According to PET-OMAD-S (machine-learned potential), In₄AlPAs₄ (Imm2) has a ΔEf of -0.24 eV atom⁻¹.
According to PET-MAD-S 1.6 (machine-learned potential), Pb₂Zn₂SeSTe₂ (Pm) has a volume per atom of 28.9 Å³ per atom.
At the DFT-r2SCAN level, 2H-ZnS ((101̄0) in-plane biaxial strain of -1%) shows a volume per atom of 19.3 Å³ per atom. In experiments on unstrained ZnS (P63mc), the volume is 19.81 Å³/atom (diffraction).
According to SevenNet-l3i5 (machine-learned potential), BaSrPdAg (Amm2) has a wavenumber of the lowest-lying optical phonon at the Brillouin zone centre (negative if imaginary) of 53.73 1/cm.
According to DFT-r2SCAN, HfV₂N (P4/nmm) has a D(E) averaged from about 0.2 eV below to about 0.2 eV above EF of 0.820 states/eV per atom.
According to DFT-r2SCAN, BaSrMg₃O₅ (Imm2) has a ρ_calc of 4.602 g cm⁻³, a mean nearest-neighbor separation of 2.153 Å, an a of 3.517 Å, a cell length b of 4.150 Å, a unit cell dimension c of 18.68 Å and an average bond length from Sr to its 8 closest atoms of 2.721 Å.
At the DFT-r2SCAN level, Rh₃NiGa₂ (P3̄m1) (applied [0001]–[112̄0] shear of +0.75%) shows a mean nearest-neighbor separation of 2.541 Å, a shortest bond length from Ni to its first coordination sphere of 2.575 Å and a longest Ni bond length in the first coordination shell of 2.944 Å.
At the PBEsol+D3(BJ) level, BaAgAl (P4/nmm) shows a computed band-gap energy of 0.00 eV.
According to PET-MAD-S 1.6 (machine-learned potential), Mg5Si (P-62m) has a compression modulus of 41 GPa.
At the SevenNet-l3i5 (machine-learned potential) level, MgZn₄SSe₄ (I4̄m2) (-1% strain applied along the [001] axis) shows an E_strain of 0.283 meV atom⁻¹ and a σ_uniaxial (tensile > 0) of -0.381 GPa.
At the DFT-PBEsol level, ZrNb₂C₂ (Immm) (remark: without LO-TO splitting) shows a top zone-centre optical mode of 626 1/cm.
According to DFT-PBEsol, FeV (Pm-3m) (-3% biaxial strain in the (001) plane) (remark: doubtful) has an E_strain of 12.84 meV atom⁻¹.
According to PET-MAD-S 1.6 (machine-learned potential), Sc₃SiTe₂ (C2/m) has a volume per atom of 24.1 Å³ per atom.
According to DFT-PBEsol, VFeBi (P6₃/mmc) has a ρ_calc of 11.37 g cm⁻³, a mean nearest-neighbor separation of 2.609 Å, an a of 4.456 Å, a unit cell dimension c of 5.364 Å and an average distance from the Bi site to its 11 nearest neighbors of 2.772 Å.
According to DFT-r2SCAN, Sc2CuPdAl2 (C2/m) has a volume per atom of 16.6 Å³ per atom.
At the DFT-HSE06 level, Ti₃TaNb₂W₃Al₃ (Imm2) ((001) in-plane biaxial strain of +2%) shows a volume per atom of 16.6 Å³ per atom.
According to DFT-r2SCAN, SrHgIn₂Ge (I4mm) has a volume per atom of 26.6 Å³ per atom.
At the DFT (LDA) level, CdHgS2 (P3m1) (+2.4% biaxial strain in the (0001) plane) shows an E_strain of 8.352 meV atom⁻¹ and an average of the two in-plane principal stresses (tension taken as positive) of 2.391 GPa.
At the r2SCAN+rVV10 level, hexagonal Ti₃Sn shows a volume per atom of 17.7 Å³ per atom.
According to DFT-r2SCAN, BaMgAg₂Al (I4̄m2) has a ρλ product along [001] of 31.62 10⁻¹⁶ Ω m².
At the PET-OMat-S (machine-learned potential) level, Cu₂ScAlCl₈ (C2) shows a volume per atom of 28.4 Å³ per atom.
According to MACE-MPA-0 (machine-learned potential), Sc₂AlN (P6₃/mmc) has a compression modulus of 91 GPa.
At the DFT-HSE06 level, Bi₂O₂S (P3̄m1) (remark: without LO-TO splitting) shows a top zone-centre optical mode of 393 1/cm.
At the MS-PBEl level, ordered Mg₀.₅Hg₀.₅Se (P3m1) shows a ΔEf of -0.74 eV atom⁻¹.